Crystal & Space group & System & Method & Remark & Result & lab value \\
\hline
CrPt2 & Immm, #71 & - & SOGGA & not the ground state; doubtful & volume per atom 14 A^3/atom & - \\
C20H18 & C2, #5 & - & PET-MAD-S 1.6+D3(BJ) (machine-learned potential) & - & volume per atom 9 A^3/atom & volume 9.16 Å³/atom (130 K, diffraction) \\
Pd4Ag5 & Immm & - & HSEsol & - & density of electronic states g(E) within roughly 0.2 eV on either side of the Fermi level 0.231 states/eV per atom & - \\
MgPb2SSe2 & Cmc21 & - & DFT-HSE06 & - & theoretical minimum direct energy gap 1.641 eV & - \\
Y3ScO6 & R-3 & - & PET-OMAD-S (machine-learned potential) & - & volume per atom 14 A^3/atom & - \\
La2Al2Ge & Cmcm, #63 & - & LAK & doubtful: it includes the strain energy of another functional's geometry & enthalpy of formation -0.7 eV/atom & - \\
ordered Cs1.5Rb0.25K0.25HgP & Cm, #8 & - & DD-r2SCANH & - & theoretical energy gap 1.7 eV & - \\
LaTeSe2O & P4/nmm, #129 & +0.75% biaxial strain in the (001) plane & DFT-r2SCAN & - & unit-cell parameter a 4.182 angstrom; lattice parameter c 13.82 angstrom; crystallographic density Dx 6.053 g/cm3; ⟨dNN⟩ 2.577 angstrom; shortest Se–X distance (X in the first shell) 2.550 angstrom; largest Se–ligand distance in the first coordination shell 3.217 angstrom & - \\
Cu6AlGe & P4/mmm, #123 & - & DFT-PBEsol & - & density of electronic states g(E) within roughly 0.2 eV on either side of the Fermi level 0.295 states/eV per atom; Hill shear modulus 56.07 GPa; isotropic Young's modulus in the Voigt–Reuss–Hill (VRH) scheme 149.7 GPa; elastic tensor component C11 190.1 GPa; elastic tensor component C12 133.8 GPa; elastic tensor component C13 130.0 GPa & - \\
In3PAsSb & Pm, #6 & -2.4% uniaxial strain along [100] & PET-MAD-S 1.6+D3(BJ) (machine-learned potential) & - & volume per atom 29 A^3/atom & - \\
VPt3Zn2 & P4/mmm, #123 & -0.8% biaxial strain in the (001) plane & DFT-PBEsol & - & density of electronic states g(E) within roughly 0.2 eV on either side of the Fermi level 0.496 states/eV per atom; strain energy per atom 1.797 meV atom⁻¹; average in-plane normal stress (+ tensile, − compressive) -2.659 GPa & - \\
CaIn2Sb & P4/mmm, #123 & - & HISS & doubtful & mean Fermi velocity ⟨vF⟩ 8.022 10⁵ m/s & - \\